Simulation summary

Calculations on zirconium diselenide [R-3m] with r2SCAN+D3(BJ) yield a mass per unit volume of 5.262 g cm⁻³, a mean nearest-neighbor separation of 2.690 Å, a lattice parameter a of 3.789 Å, a lattice parameter c of 18.98 Å and an average distance from the Zr site to its 6 nearest neighbors of 2.690 Å. Experiment gives ZrSe2 (hexagonal, P-3m1) a density of 5.48 g/cm³.

Calculations on CuGaSTe [Cc] (ε_biax = +1% in the (001) plane) with hybrid DFT (HSE06) yield a lattice parameter a of 8.156 Å, a unit-cell parameter b of 8.159 Å, a lattice parameter c of 6.820 Å, a mass per unit volume of 5.263 g cm⁻³, a mean nearest-neighbor separation of 2.399 Å and a minimum distance from Cu to its nearest neighbors of 2.333 Å.

Calculations on tungsten trioxide [Pbcn] with TASK (remark: doubtful) yield a m_h* (harmonic average over directions) of 1.893 m0.

Calculations on pyrite-type platinum pernitride ((111) biaxial strain, ε_∥ = -1.5%, ε_⊥ = 0) with DFT (PBEsol) yield a m_h* (harmonic average over directions) of 0.284 m0, a total energy per atom referenced to zero strain of 10.20 meV atom⁻¹ and a mean in-plane stress σ_∥ (positive = tensile) of -12.28 GPa.

With DFT (r2SCAN), we obtain for AgPbSm [P63mc] an atomic volume of 26.8 Å3/atom.

With DFT (r2SCAN), we obtain for MgMnSi [P4/nmm] a speed of sound (shear waves, polycrystal) of 3.891 km/s and a Debye characteristic temperature from elastic data of 510.0 K.

With hybrid DFT (HSE06), we obtain for Ag2TiS3 [Cmc21] (on the lattice of Ag2GeS3) a calculated lowest direct bandgap of 1.693 eV.

Calculations on CuLaS3Sr [Cmcm] (-1.6% uniaxial strain parallel to [010]) with optB88-vdW yield a calculated E_gap of 1.41 eV. As measured, unstrained CuLaS3Sr (alloy, Pnma) has a band gap of 1.86 eV (diffuse reflectance).

Calculations on C14H4Se12 [P21] with HSE06+D3 yield a calculated E_gap of 1.96 eV.

Calculations on V6CrGe [Pm-3] (at 6 GPa) with DFT (r2SCAN) yield a lattice parameter a of 4.664 Å, a mass per unit volume of 7.041 g cm⁻³, a mean nearest-neighbor separation of 2.346 Å, a minimum distance from Cr to its nearest neighbors of 2.591 Å, a maximum distance from Cr to its first-shell neighbors of 2.591 Å and a volumetric change of -2.716 %.

Calculations on BiKSTe [R3m] (ordered, space group R3m, 50% unlike pairs) with PET-OMAD-S+D3(BJ) (machine-learned potential) yield a formation enthalpy of -0.75 eV/atom.

With PET-OMAD-S (machine-learned potential), we obtain for lanthanum tantalate [Pbca] (ε_biax = +1.2% in the (001) plane) (remark: doubtful) a total energy per atom referenced to zero strain of 3.023 meV atom⁻¹ and a mean in-plane stress σ_∥ (positive = tensile) of 2.959 GPa.

Calculations on Ta2Zn [Fmmm] (+2% uniaxial strain parallel to [010]) with OFR2 yield a reflectance R at λ = 589 nm of 52.95 %, a refractive index at 589 nm of 3.086, a k at 589 nm of 3.089, a refractive index at 193 nm of 1.444 and a k at 193 nm of 2.528.

With DD-RSH-CAM, we obtain for K2NaO9Ta3 [P-3m1] a calculated lowest direct bandgap of 4.572 eV.

Calculations on AgAl4Ni2 [R-3m] with MACE-MPA-0 (machine-learned potential) yield an atomic volume of 16.4 Å3/atom.

Calculations on HfInZr2 [P4/mmm] with DFT (PBEsol) (remark: doubtful) yield an average v_F of 3.125 10⁵ m/s.

With DFT (PBEsol), we obtain for HfN3W2 [P21/m] a formation enthalpy of -0.71 eV/atom.

With hybrid DFT (HSE06), we obtain for Ge2LaPdPt [F222] (F222-ordered) (remark: doubtful: it includes the strain energy of another functional's geometry) a relative energy vs. I-4m2 ordering of 2.573 meV atom⁻¹.

With SCAN+rVV10, we obtain for FrK2NbO4 [I-42m] a CBM effective mass of 0.52 m0.

Calculations on C10H8BrAs3O2 [P21/m] with rVV10 yield a m_h* (harmonic average over directions) of 1.316 m0.

Calculations on C6N6O3 [P21] with r2SCAN+D3(BJ) (remark: doubtful) yield a m_h* (harmonic average over directions) of 7.977 m0.

Calculations on CuIn5Ni2 [Imm2] with hybrid DFT (HSE06) yield a density of states within about 0.2 eV of the Fermi energy of 0.357 states/eV per atom.

Calculations on GaIn3Se4 [P3m1] (-0.8% uniaxial strain parallel to [11-20]) with rev-vdW-DF2 yield an atomic volume of 28.5 Å3/atom.

Calculations on Br6CdOs [R-3] with SevenNet-0 (machine-learned potential) yield a lowest zone-center optical phonon frequency (negative if imaginary) of 40.18 cm⁻¹.

With PBEsol+D3(BJ), we obtain for Si5Zn [Cmmm] (remark: doubtful: it includes the strain energy of another functional's geometry) a formation enthalpy of 0.30 eV/atom.

Calculations on Al2MgO6Si [R3] with hybrid DFT (HSE06) yield a mass per unit volume of 3.924 g cm⁻³, a mean nearest-neighbor separation of 1.823 Å, a lattice parameter a of 4.768 Å, a lattice parameter c of 13.05 Å and an average distance from the Si site to its 6 nearest neighbors of 1.797 Å.

Calculations on Ce2Pb3Pt4Zn [P-4m2] with PET-OMat-S (machine-learned potential) yield an atomic volume of 23.2 Å3/atom.

With SevenNet-l3i5 (machine-learned potential), we obtain for MgO6SnZn4 [P3] (remark: without LO-TO splitting) a highest-frequency Γ mode without LO–TO splitting of 533 cm⁻¹.

With hybrid DFT (HSE06), we obtain for LiRhSnZr [F-43m] a lowest zone-center optical phonon frequency (negative if imaginary) of 173.8 cm⁻¹.

Calculations on HfSi4TiZr4 [P4/m] (ε_biax = -1% in the (001) plane) with r2SCAN+SOC yield a density of states within about 0.2 eV of the Fermi energy of 0.833 states/eV per atom, a total energy per atom referenced to zero strain of 3.293 meV atom⁻¹ and a mean in-plane stress σ_∥ (positive = tensile) of -2.875 GPa.

Calculations on C2OPZr4 [R-3m] with DFT (PBEsol) yield an atomic volume of 13.8 Å3/atom.

Calculations on CaScSn6 [P4/mmm] with TPSS (remark: doubtful: it includes the strain energy of another functional's geometry) yield a formation enthalpy of -0.43 eV/atom.